{"compound": "soda niter (NaNO3)", "method": "r²SCAN+rVV10", "calculated Eg^dir [eV]": 3.94}
{"compound": "Mg7Th2O11", "space_group": "P4/nmm", "method": "r²SCAN+U", "calculated Eg^dir [eV]": 4.33}
{"compound": "LaTaO4", "space_group": "Pbca", "method": "r²SCANh", "calculated Eg^dir [eV]": 4.13, "calculated electronic band gap Eg with SOC included [eV]": 4.12, "density ρ [g cm⁻³]": 7.70, "decomposition energy (negative if stable) [meV per atom]": 19}
{"compound": "HgZn4Te5", "space_group": "I-4", "method": "HSE06", "calculated Eg^dir [eV]": 1.70, "calculated electronic band gap Eg with SOC included [eV]": 1.40}
{"compound": "3R-CuGaO2", "method": "HSE06", "calculated Eg^dir [eV]": 3.80, "calculated electronic band gap Eg with SOC included [eV]": 2.42, "density ρ [g cm⁻³]": 6.25, "decomposition energy (negative if stable) [meV per atom]": -20, "observed": "band gap = 2.55 eV (powder, optical absorption), density = 6.034 g/cm³ (X-ray); CuGaO2 (Pna21): band gap = 1.47 eV (powder, diffuse reflectance absorption edge)"}
{"compound": "Cs3InI4", "space_group": "Im-3m", "method": "HSE06", "calculated Eg^dir [eV]": 3.48}
{"compound": "LiIn2Al2As3Te2", "space_group": "I-4m2", "method": "HSE06", "calculated Eg^dir [eV]": 1.73, "calculated electronic band gap Eg with SOC included [eV]": 1.56}
{"compound": "InGa4Sb5", "space_group": "R3m", "method": "HSE06", "calculated Eg^dir [eV]": 0.44, "calculated electronic band gap Eg with SOC included [eV]": 0.18}
{"compound": "CdPtO2(OH)2", "space_group": "C2/m", "method": "HSE06", "calculated Eg^dir [eV]": 3.57}
{"compound": "rock-salt SrTe", "space_group": "Fm-3m", "method": "HSE06", "calculated Eg^dir [eV]": 3.26, "observed": "smallest direct gap = 3.6 eV (optical spectroscopy)"}
{"compound": "Be(HCO3)2", "space_group": "C2/c", "method": "HSE06", "calculated Eg^dir [eV]": 7.97}
{"compound": "AcBiAl2O6", "space_group": "Imm2", "method": "HSE06", "calculated Eg^dir [eV]": 4.90, "density ρ [g cm⁻³]": 8.61, "decomposition energy (negative if stable) [meV per atom]": 43}
{"compound": "CuAlTe2", "space_group": "P-4m2", "method": "HSE06", "calculated Eg^dir [eV]": 1.64, "observed": "CuAlTe2 (I-42d): band gap = 2.06 eV"}
{"compound": "Sr8Bi3SbTe2", "space_group": "P1", "method": "HSE06", "calculated Eg^dir [eV]": 1.61, "calculated electronic band gap Eg with SOC included [eV]": 1.18}
{"compound": "BaS2", "space_group": "C2/c", "method": "HSE06", "calculated Eg^dir [eV]": 2.75, "calculated electronic band gap Eg with SOC included [eV]": 2.72, "observed": "BaS2 (C2/c): band gap = 2.72 eV (nanostructure, diffuse reflectance)"}
{"compound": "Bi2S3", "space_group": "P63mc", "method": "HSE06", "calculated Eg^dir [eV]": 1.23, "observed": "Bi2S3 (Pnma): smallest direct gap = 1.7 eV (electrodeposited film)"}